First-principles data

PdAg2Sn (Fm-3m)
functional: DFT-PBE
E_form: -0.08 eV atom⁻¹

Ti2TaAl5 (Pmm2, orthorhombic)
functional: PET-OMAD-S (machine-learned potential)
minimum optical phonon frequency ω_min at the Γ point (imaginary modes negative): 140.3 cm-1

Ba10InAl10Bi (Pmm2)
functional: DFT-PBEsol
cell volume per atom: 31.2 Å³ per atom

SbSI (Pnma, orthorhombic), +2.25% strain applied along the [001] axis
functional: DFT-HSE06
remark: doubtful: the step to a band edge, which was taken from another method's bands, may not hold here
computed bandgap energy: 2.20 eV
measured: unstrained SbSI (Pnma): band gap 1.9 eV (powder, room-temperature diffuse reflectance)

BaSc2HfO6 (R32)
functional: vdW-DF-C09
remark: doubtful
mh* (harmonic average over directions): 0.968 m_0

Cs2PbGeI6 (Fm-3m, cubic)
functional: DFT-PBEsol
single-crystal elastic constant C44: 5.20 GPa
ν_VRH: 0.292
longitudinal sound velocity vl (polycrystalline): 2.543 km s⁻¹
polycrystalline shear wave velocity: 1.378 km s⁻¹
Debye characteristic temperature from elastic data: 129.6 K

NaMn7O7F (P3m1, trigonal), -0.8% strain applied along the [0001] axis
functional: DFT-PBE
remark: not the ground state
cell volume per atom: 14.1 Å³ per atom

Co (Fm-3m, cubic)
functional: DFT-PBEsol
single-crystal elastic constant C12: 195.9 GPa
single-crystal elastic constant C44: 166.6 GPa
largest atomic spin magnetic moment: 1.560 μB
ν_VRH: 0.292
longitudinal sound velocity vl (polycrystalline): 6.481 km s⁻¹
polycrystalline shear wave velocity: 3.513 km s⁻¹
measured: C12 160 GPa (298 K), C44 92 GPa (298 K), Poisson's ratio 0.337 (β (fcc), 298 K); Co (P63/mmc): transverse speed of sound 3.049 km/s (298 K); Co (cubic close-packed (fcc), nanocrystalline, Fm-3m): ordered moment 1.8 μB (film, 21.6 nm, for Co, 300 K, SQUID magnetometry); Co (hcp, P63/mmc): longitudinal speed of sound 5.73 km/s (293 K)

tetragonal ZrOS (P4/nmm, tetragonal), (001)-plane biaxial strain: +1.5%, cell clamped out of plane
functional: DFT-r2SCAN
mh* (harmonic average over directions): 0.497 m_0

Zr2CoSn4 (Cmcm, orthorhombic)
functional: DFT-PBE
magnetization M: 0.09 μ_B/atom

β-LiAl
functional: DFT-PBEsol
lattice constant a: 6.320 Å
ρ: 1.785 g/cc
average nearest-neighbor distance ⟨dNN⟩: 2.737 Å
measured: a = 6.36 Å, density 1.725 g/cm³ (δ, cubic)

ScZnInO4 (R3m, rhombohedral)
functional: DFT (LDA)
minimum optical phonon frequency ω_min at the Γ point (imaginary modes negative): 81.24 cm-1

HfSiC2 (P3m1, trigonal)
functional: AM05
computed direct band gap: 0.785 eV

LiAgC12 (P6/mmm, hexagonal)
functional: DFT-r2SCAN
remark: doubtful: it relaxed to a cell whose proportions differ from the given one's by over 8%
cell volume per atom: 11.6 Å³ per atom

β-Li3N, +0.75% (10-10) biaxial strain
functional: MACE-MPA-0 (machine-learned potential)
strain energy per atom: 0.461 meV/atom
mean in-plane normal stress in the tension-positive convention: 1.117 GPa

Li2CoRhO4 (C2/m, monoclinic)
functional: PET-OMat-S (machine-learned potential)
minimum optical phonon frequency ω_min at the Γ point (imaginary modes negative): 173.6 cm-1

HfTi4V2N7 (R3m, rhombohedral), -1.5% (0001) biaxial strain
functional: DFT-PBEsol
cell volume per atom: 9.2 Å³ per atom

BaSrTi2O6 (Amm2, orthorhombic), -1.5% strain applied along the [001] axis
functional: DFT-PBEsol
minimum optical phonon frequency ω_min at the Γ point (imaginary modes negative): -126.4 cm-1
direction-averaged optical dielectric constant: 6.366
long-wavelength index of refraction (isotropic average): 2.523
measured: Ba0.5Sr0.5TiO3 (alloy, Pm-3m): electronic permittivity 5.43 (298 K, square of refractive index, film deposited at 25% OMR, refractive index squared), refractive index 2.37 (film, at 600 nm, 298 K)

ErCo3C4 (P63/m)
functional: DFT-PBE
cell volume per atom: 10.2 Å³ per atom

Sb2Se2Te (R-3m, rhombohedral)
functional: DFT (LDA)
remark: doubtful: the gap is so narrow that the bands may be crossed or inverted
computed direct band gap: 0.066 eV

Sn3GeO4 (Cm, monoclinic)
functional: DFT-HSE06
computed direct band gap: 2.502 eV

MoTe2, free-standing 2D crystal
functional: DFT-PBE
work function Φ: 4.50 eV

Cu2GaAlO4 (P-3m1, trigonal), -1.2% (0001) biaxial strain
functional: DFT-PBEsol
strain energy per atom: 3.284 meV/atom
mean in-plane normal stress in the tension-positive convention: -3.945 GPa

tausonite (SrTiO3)
functional: rigid-ion Morse (force field)
remark: without LO-TO splitting
highest-frequency Γ mode without LO–TO splitting: 689 cm-1
measured: highest zone-centre phonon 544 cm⁻¹ (cubic perovskite, single crystal, 300 K, infrared ellipsometry)